Calculated properties

Crystal, Space group, System, measured, Functional, Remark, Result
Cu6GaO8, No. 139, "cobalt dopant on a copper site (CoCu), 1 in 12", -, HSE, doubtful: the cell isn't fully relaxed, N(E) within ~0.4 eV of EF 0.002 states/eV per atom; total spin moment per cell 4 μ_B; maximum spin magnetic moment on a single atom 1.750 μ_B
C6Mn2N6Ru, No. 162, "neutral manganese vacancy (VMn), 30-atom cell, from the pure elements", -, GGA-PBEsol, -, formation enthalpy 1.52 eV
LaNiGe3, I4mm, "Si substituting for Ge (5-fold site), 1 in 15", -, GGA-PBEsol, -, substitution energy -0.06 eV
Cl5O2U2, No. 65, -, "Cl5O2U2 (phase not stated): formation enthalpy -2197.4 kJ/mol (single crystal, 298 K)", MACE-MPA-0 (machine-learned potential), -, formation enthalpy -2.38 eV per atom
YHBrI, -, sheet, -, HSE, -, cell length a 3.917 Å; geometric thickness (center to center of the outermost atoms) 3.998 Å
Ge2Se5Sn6Te3, No. 139, -, -, optB88-vdW, doubtful: it includes the strain energy of another functional's geometry, formation enthalpy -0.34 eV per atom
PuRu2, No. 227, "neutral ruthenium antisite on the plutonium site (RuPu), 24-atom cell", -, LDA, -, N(E) within ~0.4 eV of EF 2.190 states/eV per atom; DOS spin polarization near EF 50.91 %; total spin moment per cell 26.51 μ_B; maximum spin magnetic moment on a single atom 4.399 μ_B
BaGeMg, No. 129, -, volume 28.42 Å³/atom (diffraction), PET-OMAD-S (machine-learned potential), -, cell volume per atom 27.9 Å³/atom